Compound & Space group & Theory & Theoretical bandgap [eV] & measured \\
\hline
triclinic Rh4As2P3Te3 & P1, no. 1 & DFT-r2SCAN & 0.00 & - \\
TlHf2Te4 & C2/m & r2SCAN+rVV10 & 0.00 & - \\
orthorhombic Bi2S3 & - & DFT-HSE06 & 2.06 & band gap = 1.3 eV (orthorhombic) \\
cubic CaPtBi & F-43m, no. 216 & r2SCAN+rVV10 & 0.00 & - \\
Cu2HfCl6 & P-3 & DFT-HSE06 & 3.48 & - \\
M'-type YTaO4 & - & DFT-HSE06 & 5.69 & optical gap = 5.1 eV (at an unstated temperature, from absorption and luminescence, on a powder) \\
tetragonal KHS & I4/m, no. 87 & DFT-HSE06 & 4.55 & - \\
hexagonal LaZn3P3 & P6_3/mmc, no. 194 & DFT-HSE06 & 0.61 & band gap = 0.4 eV (hexagonal ScAl3C3-type, powder, UV-Vis diffuse reflectance) \\